{"formula": "CuCoYLa", "sg": "Amm2, no. 38", "xc": "r2SCAN meta-GGA", "log moment slope with log volume": 1.58, "hydrostatic bulk modulus [GPa]": 53.5}
{"formula": "RhFeSbO6", "sg": "P-31c, no. 163", "xc": "r2SCAN+U", "log moment slope with log volume": 0.10, "hydrostatic bulk modulus [GPa]": 184}
{"formula": "TiCoIr2", "sg": "P4/mmm", "xc": "r2SCAN meta-GGA", "log moment slope with log volume": 2.34, "hydrostatic bulk modulus [GPa]": 254}
{"formula": "Co5Ti3", "sg": "Cmmm, no. 65", "xc": "r2SCAN meta-GGA", "log moment slope with log volume": 1.66, "hydrostatic bulk modulus [GPa]": 171}
{"formula": "Zn8Pt2Mn", "sg": "Immm, no. 71", "xc": "r2SCAN meta-GGA", "log moment slope with log volume": 0.67, "hydrostatic bulk modulus [GPa]": 116}
{"formula": "Zn16Ni7Ti6", "sg": "Fm-3m, no. 225", "xc": "r2SCAN meta-GGA", "log moment slope with log volume": 1.33, "hydrostatic bulk modulus [GPa]": 136}
{"formula": "Cr3Te4", "sg": "C2/m, no. 12", "xc": "r2SCAN+rVV10", "log moment slope with log volume": 0.44, "hydrostatic bulk modulus [GPa]": 56.4, "measured": "bulk modulus 43 GPa (powder, synchrotron XRD in diamond anvil cell to 30 GPa)"}
{"formula": "Ru2MgO6", "sg": "P321, no. 150", "xc": "r2SCAN meta-GGA", "log moment slope with log volume": 0.96, "hydrostatic bulk modulus [GPa]": 218}
{"formula": "SnYLa", "sg": "I4/mmm, no. 139", "xc": "r2SCAN meta-GGA", "log moment slope with log volume": 0.49, "hydrostatic bulk modulus [GPa]": 53.2}
{"formula": "FeNb2", "sg": "I4/mcm, no. 140", "xc": "r2SCAN meta-GGA", "log moment slope with log volume": 2.21, "hydrostatic bulk modulus [GPa]": 177}
{"formula": "Cu3Hf5", "sg": "P4/mmm, no. 123", "xc": "r2SCAN meta-GGA", "log moment slope with log volume": -2.21, "hydrostatic bulk modulus [GPa]": 127}
{"formula": "AuMnSb2", "sg": "Pm, no. 6", "xc": "r2SCAN meta-GGA", "log moment slope with log volume": 0.47, "hydrostatic bulk modulus [GPa]": 69.9}
{"formula": "FePt2Zn", "sg": "P4/mmm", "xc": "r2SCAN meta-GGA", "log moment slope with log volume": 0.34, "hydrostatic bulk modulus [GPa]": 206}
{"formula": "Al4Cr", "sg": "I4/m, no. 87", "xc": "r2SCAN meta-GGA", "log moment slope with log volume": 1.67, "hydrostatic bulk modulus [GPa]": 91.7}
{"formula": "CuRhNi2", "sg": "P4/mmm, no. 123", "xc": "r2SCAN meta-GGA", "log moment slope with log volume": 1.01, "hydrostatic bulk modulus [GPa]": 208}
{"formula": "Fe2TaSn", "sg": "Fm-3m", "xc": "r2SCAN meta-GGA", "log moment slope with log volume": 2.10, "hydrostatic bulk modulus [GPa]": 167}